Sr2AuCuP2 [P-6m2] was studied in PET-OMat-S (machine-learned potential), where its lowest ω_opt(Γ) (< 0 if imaginary) equals 68.93 cm^-1.
InBN2 [R3m] was studied in optB88-vdW, where its lowest ω_opt(Γ) (< 0 if imaginary) equals 140.6 cm^-1.
Within PET-OMat-S (machine-learned potential), the ruthenium vanadium oxide Ru2VO6 [P4_2/mnm] (remark: doubtful: it relaxed to a cell whose proportions differ from the given one's by over 8%) is found to have a lowest ω_opt(Γ) (< 0 if imaginary) of 141.3 cm^-1.
Within EAM (force field), the Ti-Co-Cu-Ni compound TiCoCuNi [F-43m] is found to have a lowest ω_opt(Γ) (< 0 if imaginary) of 191.9 cm^-1.
the lanthanum gallium oxide LaGaO [P4/nmm] was studied in r²SCAN, where its lowest ω_opt(Γ) (< 0 if imaginary) equals -43.73 cm^-1.
Within LDA, tetragonal PtS (+0.75% biaxial strain in the (001) plane) is found to have a lowest ω_opt(Γ) (< 0 if imaginary) of 103.2 cm^-1.
the yttrium nickel aluminum silicide Y2NiAl4Si2 [I4/mmm] was studied in MACE-MPA-0 (machine-learned potential), where its lowest ω_opt(Γ) (< 0 if imaginary) equals 96.73 cm^-1.
Within PET-OMat-S (machine-learned potential), the Sr-Ir-Zn compound Sr2IrZn [P2_1/m] is found to have a lowest ω_opt(Γ) (< 0 if imaginary) of 43.27 cm^-1.
Within GGA-PBEsol, UCoGa5 [P4/mmm] (+3% uniaxial strain along [001]) is found to have a lowest ω_opt(Γ) (< 0 if imaginary) of 105.5 cm^-1.
Within GGA-PBEsol, LaScO3 [P3m1] (on the lattice of LaYO3) is found to have a lowest ω_opt(Γ) (< 0 if imaginary) of 115.8 cm^-1, an average high-frequency dielectric constant of 4.957, a n_∞ (orientational average) of 2.227 and a birefringence Δn (n_e − n_o) of -0.041. As measured, LaScO3 (Pnma) has a refractive index of 2.15 (film, ellipsometry at 400 nm).
Within EAM (force field), the Ta-W-Mo-Co compound TaWMo2Co12 [P-6m2] is found to have a lowest ω_opt(Γ) (< 0 if imaginary) of -54.14 cm^-1.
Within PET-MAD-S 1.6 (machine-learned potential), the silver scandium selenide AgScSe2 [P3m1] is found to have a lowest ω_opt(Γ) (< 0 if imaginary) of 49.24 cm^-1.
GeSi5 [P-3m1] (-1% uniaxial strain along [0001]) was studied in Tersoff (force field), where its lowest ω_opt(Γ) (< 0 if imaginary) equals 63.04 cm^-1.
C12H16ZnN2S8 [C2/m] was studied in r²SCAN+D3(BJ), where its lowest ω_opt(Γ) (< 0 if imaginary) equals -25.14 cm^-1, its average high-frequency dielectric constant equals 3.592 and its n_∞ (orientational average) equals 1.895.
Within HISS, Fe2NiSn [P4/mmm] (on the lattice of Ir2NiSn) is found to have a lowest ω_opt(Γ) (< 0 if imaginary) of 106.0 cm^-1.
Within GGA-PBEsol, ZrVCu2Pb4 [P4mm] is found to have a lowest ω_opt(Γ) (< 0 if imaginary) of 20.97 cm^-1.
Within GGA-PBEsol, FeRhNi2 [P4/mmm] is found to have a lowest ω_opt(Γ) (< 0 if imaginary) of 171.5 cm^-1.
Within SevenNet-0 (machine-learned potential), BaLaFeAsO6 [Cm] is found to have a lowest ω_opt(Γ) (< 0 if imaginary) of -34.41 cm^-1.
Within r²SCAN, the La-Pd-Al compound LaPd2Al2 [P4/nmm] (+1.5% biaxial strain in the (001) plane) is found to have a lowest ω_opt(Γ) (< 0 if imaginary) of 42.81 cm^-1.
MgMnTeO6 [P312] was studied in GGA-PBEsol (remark: not the ground state), where its lowest ω_opt(Γ) (< 0 if imaginary) equals 170.4 cm^-1.
Within PET-MAD-S 1.6 (machine-learned potential), the silver palladium oxide Ag2PdO2 [Immm] (-1% biaxial strain in the (010) plane) is found to have a lowest ω_opt(Γ) (< 0 if imaginary) of 29.70 cm^-1.
the cobalt nickel arsenide CoNiAs [P4/nmm] was studied in MACE-MPA-0 (machine-learned potential), where its lowest ω_opt(Γ) (< 0 if imaginary) equals 63.37 cm^-1.
the Sc-Rh-Sn-Al compound ScRhSnAl4 [P4/mmm] was studied in HSE, where its lowest ω_opt(Γ) (< 0 if imaginary) equals 115.4 cm^-1.
Within rVV10, C11H24Cl6In2Te2 [P-1] is found to have a lowest ω_opt(Γ) (< 0 if imaginary) of 22.07 cm^-1.
Within MACE-MPA-0 (machine-learned potential), the Mo-Ir-Cu compound Mo3Ir2Cu3 [R32] is found to have a lowest ω_opt(Γ) (< 0 if imaginary) of 77.51 cm^-1.
Within PET-OMAD-S (machine-learned potential), B8AsP3Sb4 [C2] is found to have a lowest ω_opt(Γ) (< 0 if imaginary) of 102.0 cm^-1.
Within GGA-PBEsol, the Al-Mo-Ru compound Al3MoRu2 [P4/mmm] is found to have a lowest ω_opt(Γ) (< 0 if imaginary) of 129.2 cm^-1.
Within SevenNet-l3i5 (machine-learned potential), the barium tin oxide Ba6SnO8 [Fm-3m] is found to have a lowest ω_opt(Γ) (< 0 if imaginary) of 41.23 cm^-1.
C14H12F12I2N2 [P-1] was studied in PET-MAD-S 1.6+D3(BJ) (machine-learned potential), where its lowest ω_opt(Γ) (< 0 if imaginary) equals 28.87 cm^-1.
Within PET-OMat-S (machine-learned potential), In5BNAs5 [Cm] is found to have a lowest ω_opt(Γ) (< 0 if imaginary) of -68.54 cm^-1.
SrZn4Ge3 [P4/mmm] was studied in HSE, where its lowest ω_opt(Γ) (< 0 if imaginary) equals -31.41 cm^-1.
Within GGA-PBEsol, TiSSe [I2_12_12_1] (-1% uniaxial strain along [010]) is found to have a lowest ω_opt(Γ) (< 0 if imaginary) of 53.03 cm^-1, an average high-frequency dielectric constant of 8.836 and a n_∞ (orientational average) of 2.973.